First-principles data

HSE06 hybrid DFT run on MgPbZnSe₃ in P3m1 finished: D_calc = 5.113 g cm⁻³, average nearest-neighbor distance = 2.585 angstrom, cell parameter a = 4.179 angstrom, lattice constant c = 11.46 angstrom, average distance from the Pb site to its 4 nearest neighbors = 2.951 angstrom
DFT (PBEsol) run on ZrNiSi in P6₃mc finished: D_calc = 6.603 g cm⁻³, average nearest-neighbor distance = 2.445 angstrom, cell parameter a = 3.999 angstrom, lattice constant c = 6.464 angstrom, average distance from the Zr site to its 14 nearest neighbors = 2.888 angstrom
DFT (PBEsol) run on Cd₂I₃Cl₃ in C2, +3% (001) biaxial strain finished: D_calc = 3.384 g cm⁻³, average nearest-neighbor distance = 2.574 angstrom, shortest Cl–neighbor distance in the first coordination shell = 2.490 angstrom, longest Cl–X distance (X = first-shell neighbor) = 2.559 angstrom
r2SCAN meta-GGA run on Ga₃B₂As₄Sb in Imm2 finished: D_calc = 5.453 g cm⁻³, average nearest-neighbor distance = 2.313 angstrom, cell parameter a = 3.791 angstrom, cell length b = 3.807 angstrom, lattice constant c = 27.52 angstrom, average distance from the B site to its 4 nearest neighbors = 2.228 angstrom
r2SCAN meta-GGA run on NbCrMo in Imma finished: D_calc = 8.626 g cm⁻³, average nearest-neighbor distance = 2.660 angstrom, cell parameter a = 5.026 angstrom, cell length b = 5.181 angstrom, lattice constant c = 7.123 angstrom, avg. distance from Cr to its 6 NNs = 2.528 angstrom
r2SCAN meta-GGA run on strontium indate in P2₁ finished: D_calc = 5.867 g cm⁻³, average nearest-neighbor distance = 2.132 angstrom, cell parameter a = 5.781 angstrom, cell length b = 9.685 angstrom, lattice constant c = 7.718 angstrom, lattice angle β of the conventional cell = 92.65 degrees
rVV10 run on Sn₂NbTe₂ in I4/mmm finished: D_calc = 7.322 g cm⁻³, average nearest-neighbor distance = 3.037 angstrom, cell parameter a = 3.798 angstrom, lattice constant c = 18.41 angstrom, average distance from the Sn site to its 9 nearest neighbors = 3.085 angstrom
DFT (PBEsol) run on Ca2NiPtN in P4/mmm finished: D_calc = 6.840 g cm⁻³, average nearest-neighbor distance = 2.285 angstrom, cell parameter a = 4.918 angstrom, lattice constant c = 3.492 angstrom, average distance from the Ni site to its 2 nearest neighbors = 1.746 angstrom
r2SCAN meta-GGA run on L10 MnNi in P4/mmm finished: D_calc = 7.877 g cm⁻³, average nearest-neighbor distance = 2.543 angstrom, cell parameter a = 2.626 angstrom, lattice constant c = 3.474 angstrom, average distance from the Ni site to its 12 nearest neighbors = 2.570 angstrom [experimental value: a = 2.61, c = 3.49 Å (diffraction)]
r2SCAN meta-GGA run on Mg₅HgO₆ in P2/m finished: D_calc = 5.662 g cm⁻³, average nearest-neighbor distance = 2.111 angstrom, cell parameter a = 5.313 angstrom, cell length b = 3.050 angstrom, lattice constant c = 7.567 angstrom, lattice angle β of the conventional cell = 90.43 degrees
r2SCAN meta-GGA run on TiNb₅In₂ in I4/mmm finished: D_calc = 8.268 g cm⁻³, average nearest-neighbor distance = 2.861 angstrom, cell parameter a = 4.848 angstrom, lattice constant c = 12.68 angstrom, average distance from the Ti site to its 8 nearest neighbors = 2.825 angstrom
r2SCAN meta-GGA run on CSi₁₁ in P4̄m2 finished: D_calc = 2.431 g cm⁻³, average nearest-neighbor distance = 2.265 angstrom, cell parameter a = 3.718 angstrom, lattice constant c = 15.86 angstrom, average distance from the C site to its 4 nearest neighbors = 2.101 angstrom
r2SCAN meta-GGA run on Na₂TaSBr₅ in I4mm finished: D_calc = 3.825 g cm⁻³, average nearest-neighbor distance = 2.621 angstrom, cell parameter a = 7.198 angstrom, lattice constant c = 11.04 angstrom, average distance from the Na site to its 12 nearest neighbors = 3.726 angstrom
r2SCAN meta-GGA run on Ag₂B in Immm finished: D_calc = 8.580 g cm⁻³, average nearest-neighbor distance = 2.421 angstrom, cell parameter a = 3.956 angstrom, cell length b = 3.962 angstrom, lattice constant c = 5.595 angstrom, average distance from the Ag site to its 3 nearest neighbors = 2.423 angstrom
HSE06 hybrid DFT run on Li₂ScBS₄ in I4̄ finished: D_calc = 2.167 g cm⁻³, average nearest-neighbor distance = 2.137 angstrom, cell parameter a = 5.492 angstrom, lattice constant c = 10.05 angstrom, average distance from the Sc site to its 4 nearest neighbors = 2.444 angstrom
r2SCAN meta-GGA run on ZrAl₂Ga in I4/mmm finished: D_calc = 5.116 g cm⁻³, average nearest-neighbor distance = 2.765 angstrom, cell parameter a = 3.910 angstrom, lattice constant c = 9.124 angstrom, average distance from the Ga site to its 12 nearest neighbors = 2.924 angstrom
r2SCAN meta-GGA run on YTiSe in P4/nmm finished: D_calc = 5.259 g cm⁻³, average nearest-neighbor distance = 2.762 angstrom, cell parameter a = 3.891 angstrom, lattice constant c = 8.999 angstrom, average distance from the Se site to its 6 nearest neighbors = 2.854 angstrom
r2SCAN meta-GGA run on Ca₃ZnAg₂ in P4/mmm finished: D_calc = 4.468 g cm⁻³, average nearest-neighbor distance = 3.176 angstrom, cell parameter a = 3.652 angstrom, lattice constant c = 11.18 angstrom, average distance from the Zn site to its 8 nearest neighbors = 3.163 angstrom
HSE06 hybrid DFT run on MgCd2HgTe4 in P-42m finished: D_calc = 5.705 g cm⁻³, average nearest-neighbor distance = 2.816 angstrom, cell parameter a = 6.533 angstrom, lattice constant c = 6.548 angstrom, avg. distance from Cd to its 4 NNs = 2.840 angstrom, avg. distance from Hg to its 4 NNs = 2.845 angstrom
r2SCAN meta-GGA run on Mg₄SnTe₅ in Immm finished: D_calc = 5.124 g cm⁻³, average nearest-neighbor distance = 2.983 angstrom, cell parameter a = 4.256 angstrom, cell length b = 6.086 angstrom, lattice constant c = 21.37 angstrom, average distance from the Mg site to its 6 nearest neighbors = 3.006 angstrom
r2SCAN meta-GGA run on WRuCoIr in Pmmm finished: D_calc = 16.67 g cm⁻³, average nearest-neighbor distance = 2.639 angstrom, cell parameter a = 3.710 angstrom, cell length b = 3.755 angstrom, lattice constant c = 3.834 angstrom, average distance from the Ir site to its 12 nearest neighbors = 2.663 angstrom
r2SCAN meta-GGA run on barium fluoride in P6̄2m finished: D_calc = 5.466 g cm⁻³, average nearest-neighbor distance = 2.664 angstrom, cell parameter a = 6.813 angstrom, lattice constant c = 3.975 angstrom, shortest interatomic distance involving Ba = 2.572 angstrom [experimental value: BaF2 (fluorite, Fm-3m): density 4.89 g/cm³ (single crystal)]
HSE06 hybrid DFT run on Zr₃Si₃N₈ in R3̄m finished: D_calc = 5.163 g cm⁻³, average nearest-neighbor distance = 1.967 angstrom, cell parameter a = 5.884 angstrom, lattice constant c = 15.12 angstrom, avg. distance from Si to its 4 NNs = 1.936 angstrom, avg. distance from Zr to its 4 NNs = 2.087 angstrom
r2SCAN meta-GGA run on YRuIn5 in P4/mmm finished: D_calc = 7.926 g cm⁻³, average nearest-neighbor distance = 2.884 angstrom, cell parameter a = 4.616 angstrom, lattice constant c = 7.514 angstrom, average distance from the Y site to its 12 nearest neighbors = 3.251 angstrom
r2SCAN meta-GGA run on MgZnSi in P6̄2m finished: D_calc = 3.933 g cm⁻³, average nearest-neighbor distance = 2.562 angstrom, cell parameter a = 6.719 angstrom, lattice constant c = 3.815 angstrom, average distance from the Si site to its 12 nearest neighbors = 2.878 angstrom
r2SCAN meta-GGA run on Li3SbTe4 in I-42m finished: D_calc = 4.179 g cm⁻³, average nearest-neighbor distance = 2.746 angstrom, cell parameter a = 6.514 angstrom, lattice constant c = 12.23 angstrom, average distance from the Te site to its 4 nearest neighbors = 2.765 angstrom
r2SCAN meta-GGA run on CdHgZn₂Te₄ in P4̄2m finished: D_calc = 6.226 g cm⁻³, average nearest-neighbor distance = 2.707 angstrom, cell parameter a = 6.311 angstrom, lattice constant c = 6.390 angstrom, average distance from the Te site to its 4 nearest neighbors = 2.746 angstrom
r2SCAN meta-GGA run on zinc selenide in P6₄22 finished: D_calc = 5.814 g cm⁻³, average nearest-neighbor distance = 2.494 angstrom, cell parameter a = 3.965 angstrom, lattice constant c = 9.085 angstrom, average distance from the Zn site to its 4 nearest neighbors = 2.494 angstrom [experimental value: ZnSe (F-43m): density 5.27 g/cm³ (300 K)]
r2SCAN meta-GGA run on LaGaSi in C2/m finished: D_calc = 5.855 g cm⁻³, average nearest-neighbor distance = 2.705 angstrom, cell parameter a = 11.52 angstrom, cell length b = 4.148 angstrom, lattice constant c = 7.116 angstrom, lattice angle β of the conventional cell = 127.8 degrees
HSE06 hybrid DFT run on Pb₂Zn₂S₃Te in Pm finished: D_calc = 5.966 g cm⁻³, average nearest-neighbor distance = 2.489 angstrom, cell parameter a = 6.518 angstrom, cell length b = 4.156 angstrom, lattice constant c = 7.913 angstrom, lattice angle β of the conventional cell = 93.22 degrees
r2SCAN meta-GGA run on ScZn2Si in P4/mmm finished: D_calc = 5.398 g cm⁻³, average nearest-neighbor distance = 2.758 angstrom, cell parameter a = 3.900 angstrom, lattice constant c = 4.121 angstrom, average distance from the Si site to its 12 nearest neighbors = 2.811 angstrom
DFT (PBEsol) run on InGaAl₂N₃Sb in Pm finished: D_calc = 4.976 g cm⁻³, average nearest-neighbor distance = 2.014 angstrom, cell parameter a = 5.189 angstrom, cell length b = 3.160 angstrom, lattice constant c = 8.189 angstrom, lattice angle β of the conventional cell = 90.97 degrees